First-principles data

Compound  Space group  Theory  Result  observed
monoclinic lanthanum vanadate  -  r2SCAN  E_form -3.28 eV/atom  -
TlAgSe2  P-31m, trigonal  r2SCAN  E_coh 2.46 eV/atom  -
KAg2PS4  I-42m, tetragonal  SCAN  lattice parameter a 6.597 angstrom; lattice constant c 8.238 angstrom  a = 6.598, c = 8.155 Å (single crystal, 293 K, single-crystal X-ray diffraction)
gamma-germanium(IV) nitride  Fd-3m, cubic  RPBE  E_form 0.28 eV/atom  Ge3N4 (phase not stated): formation enthalpy = -61.9 kJ/mol (298 K)